Computed values

When P2-sodium cobalt oxide (P63/mmc, #194) is calculated with MS2, the calculated E_g is 2.25 eV.
We ran r2SCAN on trigonal Ga8N4As3Sb (P3m1, #156) and found that its mean atomic volume is 17.4 Å3/atom.
When ZrNb2Pt (Ama2) (at 3 GPa) is calculated with r2SCAN, the unit-cell edge length a is 5.219 Å, the b is 7.413 Å, the lattice parameter c is 7.385 Å, the density ρ is 10.97 g cm⁻³, the average nearest-neighbour interatomic distance is 2.678 Å and the shortest Zr–neighbor distance in the first coordination shell is 2.595 Å.
We ran BEEF-vdW on trigonal Hg2Cu2Ca3P4 (P-3m1, #164) and found that its mean atomic volume is 21.0 Å3/atom.
We ran rVV10 on Ti2NbCu6 (P6/mmm) (at 4.5 GPa) and found that its average DOS within approximately ±0.2 eV of the Fermi level is 0.544 states/eV per atom.
We ran PBEsol on cubic AlCuAgTi (F-43m, #216) (keeping the ScAgCuAl lattice) and found that its C44 is 63.54 GPa and its Poisson's ratio (Voigt–Reuss–Hill average) is 0.354.
We ran r2SCAN on orthorhombic Zn2CuBa (Cmcm, #63) (+0.75% uniaxial strain parallel to [100]) and found that its calculated E_g is 0.00 eV.
When rhombohedral Ga2Ru3Nb3 (R3m, #160) is calculated with r2SCAN, the density ρ is 9.815 g cm⁻³, the average nearest-neighbour interatomic distance is 2.664 Å, the unit-cell edge length a is 4.413 Å, the lattice parameter c is 21.71 Å and the avg. 1NN shell distance (Nb site) is 2.792 Å.
When hexagonal AlZnLa (P63mc, #186) is calculated with HSE06 (remark: doubtful: the average over energy may be far from the value at the Fermi level itself, and can even change the other way), the average DOS within approximately ±0.2 eV of the Fermi level is 0.110 states/eV per atom.
When monoclinic GeSe2 (germanium diselenide) (P21/c, #14) (keeping the SiSe2 lattice) is calculated with GW (G0W0 from r²SCAN), the calculated smallest valence-to-conduction band gap at the same k-point is 2.994 eV.
We ran HSE03 on tetragonal Cu4KS3 (P4/mmm, #123) (biaxially strained by +2% in the (001) plane) and found that its mean atomic volume is 18.0 Å3/atom.
When Sr2Mg2ZnCu3Si4 (Cm) is calculated with WC, the formation energy per atom is -0.32 eV per atom.
We ran v2-sregTM on W2Ru7Pt (P3m1) and found that its average DOS within approximately ±0.2 eV of the Fermi level is 0.856 states/eV per atom.
When tetragonal Al5PdFe4 (P4/mmm, #123) is calculated with PBEsol, the density ρ is 6.442 g cm⁻³, the average nearest-neighbour interatomic distance is 2.471 Å, the unit-cell edge length a is 2.884 Å, the lattice parameter c is 14.40 Å and the average nearest-neighbor distance at the 8-coordinate Pd site is 2.632 Å.
We ran LDA on alpha-ZrBaP2O8 (remark: doubtful: it includes the strain energy of another functional's geometry) and found that its formation energy per atom is -3.16 eV per atom.
We ran PBEsol on wurtzite HgS (P63mc) and found that its mean atomic volume is 25.6 Å3/atom. When HgS (F-43m) is measured, the volume is 25.05 Å³/atom (diffraction).
We ran r2SCAN on A15 PdV3 (Pm-3n, #223) (+1.5% uniaxial strain parallel to [111]) and found that its average DOS within approximately ±0.2 eV of the Fermi level is 1.501 states/eV per atom, its elastic strain energy is 1.742 meV atom⁻¹ and its σ (uniaxial, tension positive) is 2.763 GPa.
We ran BEEF-vdW on tetragonal SnHgCuAgTe4 (I-4, #82) and found that its formation energy per atom is -0.13 eV per atom.
We ran PBEsol on trigonal Ag3CeAs2 (P-3m1, #164) and found that its formation energy per atom is -0.40 eV per atom.
When trigonal NbTaVN3 (P3m1, #156) (P = 12 GPa) is calculated with PBEsol, the average DOS within approximately ±0.2 eV of the Fermi level is 0.565 states/eV per atom.
We ran PBEsol on trigonal Hf2NbCr3N6 (P3m1, #156) and found that its density ρ is 9.741 g cm⁻³, its average nearest-neighbour interatomic distance is 2.115 Å, its unit-cell edge length a is 3.074 Å, its lattice parameter c is 14.37 Å and its average nearest-neighbor distance at the 6-coordinate Hf site is 2.193 Å.
We ran LDA on geikielite (magnesium titanate) (R-3, #148) (-4.5% uniaxial strain parallel to [0001]) and found that its calculated smallest valence-to-conduction band gap at the same k-point is 3.650 eV. When unstrained MgTiO3 (geikielite, R-3) is measured, the band gap is 3.7 eV.
When Tl2TeCl4I2 (I4/m) is calculated with PET-OMat-S (machine-learned potential), the mean atomic volume is 36.3 Å3/atom.
We ran PBEsol on tetragonal ordered SnS0.2Se0.6Te0.2 (I4mm, #107) (+2% [001] uniaxial strain, lateral dimensions fixed) and found that its elastic strain energy is 2.505 meV atom⁻¹ and its σ (uniaxial, tension positive) is 1.437 GPa.